cesium manganese bromide (CsMnBr3) (space group P63/mmc, #194); SCAN; isotropic shear modulus 6.98 GPa; isotropic Young's modulus 18.3 GPa; isotropic Poisson's ratio 0.310; elastic constant C11 29.7 GPa; elastic constant C12 10.3 GPa; elastic constant C13 5.7 GPa
CaMg2Bi2 intermetallic (space group P-3m1, #164); LAK; calculated band gap 0.71 eV
C15 HfCo2 (space group Fd-3m, #227); DFT (r2SCAN); spin moment of Hf 0.27 μB
MnSO4 (space group Cmcm); BEEF-vdW; volume 12.7 Å³ per atom [measured: volume 12.09 Å³/atom (diffraction)]
Sc5Ga3 intermetallic (space group P63/mcm, #193); DFT (r2SCAN); formation energy -0.59 eV per atom [measured: formation enthalpy -0.6156 eV/atom (powder, 298 K, direct synthesis calorimetry)]
Mg2Pb (space group Fm-3m); HSE06, corrected for spin-orbit coupling; formation energy -0.17 eV per atom [measured: formation enthalpy -52.72 kJ/mol (antifluorite, 300 K)]
normal spinel ZnFe2O4; HSE06+D3; bulk modulus 193 GPa [measured: bulk modulus 166 GPa (normal spinel, powder)]
Heusler Rh2CuSn (space group Fm-3m); PET-OMat (a learned potential that was trained on PBE), at its own relaxed structure and not DFT's; formation energy -0.34 eV per atom
Bi4GeTe7 (space group P-3m1, #164); DFT (PBE); volume 35.1 Å³ per atom
aragonite-type PbCO3; LAK; volume 14.0 Å³ per atom [measured: volume 13.54 Å³/atom (diffraction)]
Ca4LaO(BO3)3 (space group Cm, #8); B3LYP; bulk modulus 96 GPa
chromium chloride (CrCl2) (space group Pnnm, #58); DFT (LDA); lattice constant a 5.677 Å; lattice constant b 6.069 Å; lattice constant c 3.349 Å [measured: a = 5.957, b = 6.621, c = 3.48 Å (diffraction, on the paper's own axes)]
tin arsenide (Sn4As3) (space group R-3m, #166); RPBE; formation energy -0.02 eV per atom
MgAl2O4 spinel (space group Fd-3m); DFT (PBEsol) (remark: the highest of several); LO phonon at Γ 827 cm⁻¹
tetragonal BiOI; RPBE (remark: it relaxed far from the starting structure; the highest of several in any direction); LO phonon at Γ 452 cm⁻¹
SrGa2S4 (space group Fddd); hybrid DFT (HSE06); lattice constant a 12.263 Å; lattice constant b 20.624 Å; lattice constant c 21.113 Å [measured: a = 12.222, b = 20.501, c = 20.843 Å (orthorhombic layered, single crystal, 293 K, Fddd setting, single-crystal XRD, on the paper's own axes)]
LiZnPO4 (space group Cc, #9); DFT (PBEsol); lattice constant a 17.267 Å; lattice constant b 9.754 Å; lattice constant c 17.144 Å; cell angle β 111.02 degrees
Cs2CuCl4 (space group Pnma); rVV10; formation energy -1.59 eV per atom
A15 Ti3Ir; rVV10; formation energy -0.56 eV per atom
antifluorite Na2Se (space group Fm-3m, #225); revPBE; calculated band gap 2.07 eV
stannite-type Cu2ZnSnSe4; DFT (PBEsol); volume 22.7 Å³ per atom [measured: volume 22.93 Å³/atom (diffraction)]
barium zinc vanadium oxide (Ba2ZnV2O8) (space group P21/c, #14); DFT (LDA); volume 14.3 Å³ per atom [measured: volume 15.12 Å³/atom (diffraction)]
ilmenite-type MnTiO3; vdW-DF3-opt2; formation energy -2.60 eV per atom [measured: formation enthalpy -2.817 eV/atom (298 K, Kubaschewski's thermochemical tables)]
C15 ScCo2; optB86b-vdW; volume 13.2 Å³ per atom [measured: volume 13.63 Å³/atom (diffraction)]